Computed values

We ran vdW-DF-cx on orthorhombic yttrium telluride YTe3 (Cmcm, No. 63) and found that its volume is 29.3 Å³ per atom.
Experiment gives BaY2CuO5 (Pnma) a volume of 13.65 Å³/atom (diffraction). When orthorhombic barium yttrium copper oxide BaY2CuO5 (Pnma, No. 62) is calculated with RPBE, the volume is 14.5 Å³ per atom.
In the lab, Nb3Sn (Pm-3n) shows a volume of 18.33 Å³/atom (diffraction). When A15 Nb3Sn (Pm-3n) is calculated with r2SCANh, the volume is 18.5 Å³ per atom.
We ran PBE on Ti2InC MAX phase and found that its volume is 15.2 Å³ per atom.
As measured, InVO4 (Cmcm) has a volume of 13.53 Å³/atom (diffraction). When InVO4 (Cmcm) is calculated with MS2, the volume is 13.6 Å³ per atom.
We ran rev-vdW-DF2 on chalcopyrite LiGaTe2 and found that its volume is 30.0 Å³ per atom.
We ran LAK on inverse spinel CoGa2O4 (Imma, No. 74) and found that its volume is 10.6 Å³ per atom.
We ran revPBE+D3 on hexagonal Lu5In3 intermetallic (P6_3/mcm, No. 193) and found that its volume is 26.1 Å³ per atom.
Measurements on WB2 (P63/mmc) find a volume of 8.91 Å³/atom (diffraction). When hP12-WB2 (P63/mmc) is calculated with revPBE, the volume is 9.3 Å³ per atom.
When trigonal rubidium iron molybdenum oxide RbFeMo2O8 (P-3m1, No. 164) is calculated with HSEsol, the volume is 17.2 Å³ per atom.
In the lab, O5 P1 Rb1 Ti1 (Pna21) shows a volume of 14.00 Å³/atom (diffraction). We ran revPBE on orthorhombic O5 P1 Rb1 Ti1 (Pna2_1, No. 33) and found that its volume is 14.9 Å³ per atom.
Experiment gives Cu2 O5 S2 Sc2 Sr3 (I4/mmm) a volume of 15.42 Å³/atom (diffraction). When tetragonal Cu2 O5 S2 Sc2 Sr3 (I4/mmm, No. 139) is calculated with SCAN, the volume is 15.2 Å³ per atom.
As measured, PbFe12O19 (P63/mmc) has a volume of 10.44 Å³/atom (diffraction). When hexagonal lead iron oxide PbFe12O19 (P6_3/mmc, No. 194) is calculated with HSEsol, the volume is 10.5 Å³ per atom.
As measured, InSb (F-43m) has a volume of 34.12 Å³/atom (diffraction). When zinc-blende InSb (F-43m) is calculated with PET-MAD (a learned potential that was trained on r2SCAN), at its own relaxed structure and not DFT's, the volume is 35.0 Å³ per atom.
Experimentally, La3LuSe6 (Pnnm) has a volume of 26.68 Å³/atom (193 K, diffraction). When orthorhombic lanthanum lutetium selenide La3LuSe6 (Pnnm, No. 58) is calculated with r2SCAN+rVV10, the volume is 27.0 Å³ per atom.
Experiment gives ReB2 (P63/mmc) a volume of 9.08 Å³/atom (diffraction). When hexagonal ReB2 (P6_3/mmc, No. 194) is calculated with HSEsol, the volume is 8.9 Å³ per atom.